{"compound": "cubic KMgBO3", "space_group": "P2_13", "method": "hybrid DFT (HSE06)", "volume per atom [Å³ per atom]": 13.3, "expt.": "volume = 13.30 Å³/atom (295 K, diffraction)"}
{"compound": "cubic Zn2Ge3O8", "space_group": "P4_332", "method": "DFT (r2SCAN)", "volume per atom [Å³ per atom]": 10.7, "expt.": "volume = 10.65 Å³/atom (diffraction)"}
{"compound": "orthorhombic Sc6TcPd5", "space_group": "Cmmm", "method": "DFT (r2SCAN)", "B0 [GPa]": 124}
{"compound": "chalcopyrite CuAlS2", "space_group": "I-42d", "system": "(101)-oriented surface", "method": "r²SCAN+rVV10", "E_vac − E_CBM (semilocal DFT) [eV]": 3.38, "semilocal ionisation potential IP = E_vac − EV [eV]": 5.60}
{"compound": "orthorhombic MgTe2O5", "space_group": "Pbcn", "method": "DFT (r2SCAN)", "calculated band gap Eg [eV]": 2.74}
{"compound": "tetragonal ordered Fe3Sn0.5Si0.5", "space_group": "P4/mmm", "method": "DFT (r2SCAN)", "volume per atom [Å³ per atom]": 12.6}
{"compound": "orthorhombic V3GeC", "space_group": "Cmcm", "method": "DFT (r2SCAN)", "ΔEf [eV/atom]": -0.54}
{"compound": "NaPrTe2", "space_group": "Fd-3m", "method": "r²SCAN+rVV10", "shear modulus of elasticity [GPa]": 20, "Young's modulus [GPa]": 50}
{"compound": "Sc4SnN3", "space_group": "P63/mmc", "system": "(10-10) surface", "method": "DFT (r2SCAN)", "r2SCAN E_ads(H2, molecular) [eV]": -0.17}
{"compound": "tetragonal ordered ZnTe0.2Se0.8", "space_group": "I-4", "method": "r²SCAN+rVV10", "B0 [GPa]": 64}
{"compound": "CrTiTe5", "space_group": "P21/m", "method": "r²SCAN+rVV10", "largest atomic magnetic moment [μ_B]": 3.08, "μ_0M_s [T]": 0.00, "magnitude of the spin polarisation P at the Fermi energy [%]": 0.00, "energy advantage of parallel spin alignment over the best alternative arrangement [meV per magnetic atom]": -6}
{"compound": "Mo4Co2C", "space_group": "Fd-3m", "method": "DFT (r2SCAN)", "net spin moment [μB/atom]": 0.27}
{"compound": "monoclinic InSbS4", "space_group": "P2/m", "system": "(011)-oriented surface", "method": "r²SCAN+rVV10", "surface energy [J m⁻²]": 0.35}
{"compound": "monoclinic SrPt5Si12", "space_group": "C2/m", "method": "r²SCAN, with faces that a learned potential relaxed and DFT didn't", "formation energy of a 5 nm nanoparticle from MLIP-relaxed slabs (no DFT relaxation) [eV/atom]": -0.305}
{"compound": "Mn5Si3-type Nb5Si3", "system": "H in an interstitial position", "method": "DFT (r2SCAN)", "binding energy of a single interstitial H atom [eV]": 0.74, "ΔV_rel(H_i) [Å³]": -0.3, "total magnetic moment of the cell with one extra H atom relative to the pristine cell [μ_B]": 0.00}
{"compound": "monoclinic Cu2HgGeTeS3", "space_group": "Cm", "system": "(001)-oriented surface", "method": "DFT (r2SCAN)", "surface energy [J m⁻²]": 0.31}
{"compound": "Ge5TeSe4", "space_group": "Cm", "system": "(010) surface", "method": "the study of adsorption in HSE06 (starting from r²SCAN+rVV10's structures)", "ΔE_ads(CO) at the HSE06 level [eV]": -0.05}
{"compound": "Cu9Au2Ge", "space_group": "P4/mmm", "system": "(100) surface", "method": "DFT (r2SCAN)", "surface energy [J m⁻²]": 1.47}
{"compound": "TaSbO4", "space_group": "P-1", "system": "(1-20) surface", "method": "DFT (r2SCAN)", "ionisation energy [eV]": 6.69}
{"compound": "tetragonal CaZnGa3", "space_group": "I4mm", "system": "(100)-oriented surface", "method": "DFT (r2SCAN)", "surface energy [J m⁻²]": 0.90}
{"compound": "rhombohedral Sr4Te3", "space_group": "R-3m", "system": "(01-15)-oriented surface", "method": "vdW-DF3-opt2", "surface energy [J m⁻²]": 0.45}
{"compound": "monoclinic Sc16MgCo24Ir7", "space_group": "C2/m", "method": "DFT (r2SCAN)", "B0 [GPa]": 149}
{"compound": "orthorhombic Zr3PdGa3", "space_group": "Cmcm", "method": "DFT (r2SCAN)", "net spin moment [μB/atom]": 0.00}
{"compound": "monoclinic Ba2P2S6", "space_group": "P2_1/c", "method": "hybrid DFT (HSE06)", "calculated band gap Eg [eV]": 4.28, "expt.": "band gap = 4.3 eV (powder, 295 K, UV-vis diffuse reflectance)"}